Within r2SCAN+rVV10, Pb₂ZrTiO₆ (lead zirconium titanium oxide) (#25) ((010)-plane biaxial strain: +1.2%) (remark: doubtful) is found to have a hole mass (harmonic mean over directions) of 0.586 m_e. Within r2SCAN meta-GGA, ordered In₀.₂Sc₀.₈N (#166) is found to have a hole mass (harmonic mean over directions) of 0.404 m_e. Within PBE+D3(BJ), Bi2Se3 (Pnma) (+2% biaxial strain in the (100) plane) (remark: doubtful) is found to have a hole mass (harmonic mean over directions) of 0.408 m_e. Measurements on unstrained Bi2Se3 (R-3m) find a hole mass of 0.12 m_e. ordered Ge₀.₂₅Si₀.₇₅O₂ (#12) ((100)-plane biaxial strain: -1.5%) was studied in GGA-PBEsol, where its hole mass (harmonic mean over directions) equals 1.293 m_e, its energy relative to the unstrained cell equals 6.429 meV/atom and its mean in-plane stress, positive in tension equals -7.935 GPa. thortveitite-type Y₂Si₂O₇ ([001] axis strained by +3%, remaining dimensions unchanged) was studied in r2SCAN meta-GGA (remark: doubtful), where its hole mass (harmonic mean over directions) equals 2.899 m_e. SiO2 (P6222) was studied in GGA-PBE (remark: doubtful), where its hole mass (harmonic mean over directions) equals 2.679 m_e. ordered Al₀.₅In₁.₅O₃ (#146) was studied in GGA-PBE (remark: doubtful), where its hole mass (harmonic mean over directions) equals 2.423 m_e. Within GGA-PBE, PbSi₇C₈ (#156) (remark: doubtful: the gap is so narrow that the bands may be inverted) is found to have a hole mass (harmonic mean over directions) of 0.632 m_e. WMo3Te8 (Imm2) (+1.5% uniaxial strain along [001]) was studied in r2SCAN meta-GGA, where its hole mass (harmonic mean over directions) equals 1.259 m_e. LuScSi2O7 (C2) was studied in vdW-DF-cx, where its hole mass (harmonic mean over directions) equals 2.696 m_e. Within GGA-PBEsol, K₄ZnP₂ (potassium zinc phosphide) (#20) ((001)-plane biaxial strain: +3%) (remark: doubtful) is found to have a hole mass (harmonic mean over directions) of 1.381 m_e. Within GGA-PBEsol, a two-dimensional structure of ordered W₀.₅Mo₀.₅O₃ (both in-plane lattice constants changed by +2%) is found to have a hole mass (harmonic mean over directions) of 1.244 m_e, an energy relative to the unstrained cell of 8.561 meV/atom and a mean in-plane stress, positive in tension of 4.009 N/m. Within GGA-PBE, Rh2O3(III)-type In₂O₃ ((001)-plane biaxial strain: +3%) (remark: doubtful) is found to have a hole mass (harmonic mean over directions) of 1.577 m_e and an energy relative to the unstrained cell of 14.45 meV/atom. ordered Hf₀.₅Zr₀.₅O₂ (#115) ([001] axis strained uniaxially by +2%) was studied in WC, where its hole mass (harmonic mean over directions) equals 1.293 m_e. Mg5S4Se (R3m) was studied in GGA-PBEsol, where its hole mass (harmonic mean over directions) equals 0.699 m_e. Within GGA-PBEsol, ordered Ge₀.₂Si₀.₈C (#82) (at the lattice parameters of SnSi₄C₅) is found to have a hole mass (harmonic mean over directions) of 0.449 m_e. cubic CdTe ([110] axis strained uniaxially by +2.4%) was studied in GGA-PBE, where its hole mass (harmonic mean over directions) equals 0.143 m_e, its energy relative to the unstrained cell equals 2.283 meV/atom and its uniaxial stress, positive in tension equals 0.892 GPa. In the lab, unstrained CdTe (F-43m) shows a hole mass of 0.72 mₑ (of the heavy hole). Within GGA-PBEsol, Sn4S7Te (R3m) (remark: doubtful: the gap is so narrow that the bands may be inverted) is found to have a hole mass (harmonic mean over directions) of 0.822 m_e. Within r2SCAN meta-GGA, B2 AuCs (under 2 GPa) is found to have a hole mass (harmonic mean over directions) of 0.149 m_e. Within r2SCAN+rVV10, ZrHf₃S₆Se₂ (#6) ((001)-plane biaxial strain: +3%) is found to have a hole mass (harmonic mean over directions) of 0.639 m_e. GeBr₄ (#215) ((001)-plane biaxial strain: +3%) was studied in r2SCAN+D3(BJ) (remark: doubtful), where its hole mass (harmonic mean over directions) equals 2.475 m_e. Within GGA-PBEsol, Pb₃ZrTi₂O₉ (lead zirconium titanium oxide) (#25) (+2% biaxial strain parallel to (001), zero out-of-plane strain) (remark: doubtful) is found to have a hole mass (harmonic mean over directions) of 0.559 m_e. Within RPBE, YGaAl2N4 (P-42m) (+3.6% shear strain between [110] and [001]) is found to have a hole mass (harmonic mean over directions) of 1.633 m_e. Sr₂TiPbO₆ (strontium titanium lead oxide) (#123) was studied in GGA-PBEsol (remark: doubtful), where its hole mass (harmonic mean over directions) equals 1.162 m_e. Sc3InN4 (P21/m) (+1.5% uniaxial strain along [100]) was studied in SCAN, where its hole mass (harmonic mean over directions) equals 0.571 m_e. Within MS2, GaAl₂InPAs₃ (#6) ((001)-plane biaxial strain: +1%) (remark: doubtful) is found to have a hole mass (harmonic mean over directions) of 0.217 m_e. Within GGA-PBE, ordered Ga₀.₇₅Al₀.₂₅As (#38) ([001] axis strained uniaxially by -1.5%) is found to have a hole mass (harmonic mean over directions) of 0.079 m_e, an energy relative to the unstrained cell of 1.272 meV/atom and a uniaxial stress, positive in tension of -1.084 GPa. InGaAlP₃ (indium gallium aluminum phosphide) (#44) was studied in GGA-PBE, where its hole mass (harmonic mean over directions) equals 0.224 m_e. Sr₂BN₂Br (#166) ((0001)-plane biaxial strain: -1%) was studied in GGA-PBEsol (remark: doubtful), where its hole mass (harmonic mean over directions) equals 3.136 m_e. Within rVV10, 2H-WS2 (P63/mmc) is found to have a hole mass (harmonic mean over directions) of 0.677 m_e, a shear modulus (Hill average) of 39.00 GPa, a Young's modulus (Hill average) of 96.17 GPa, an elastic constant C11 of 226.6 GPa and an elastic constant C12 of 53.18 GPa. Experiment gives WS2 (P63/mmc) a Young's modulus of 302.4 GPa (monolayer). Experiment gives WS2 (single layer, P63/mmc) a hole mass of 0.4 m_e (monolayer, film, 110 K, ARPES). Mg₅ZnO₆ (magnesium zinc oxide) (#12) (+1.5% biaxial strain parallel to (010), zero out-of-plane strain) was studied in revPBE+D3(BJ) (remark: doubtful), where its hole mass (harmonic mean over directions) equals 1.632 m_e. ZrGe₃O₈ (#21) ((001)-plane biaxial strain: +0.5%) was studied in GGA-PBE (remark: doubtful), where its hole mass (harmonic mean over directions) equals 2.906 m_e.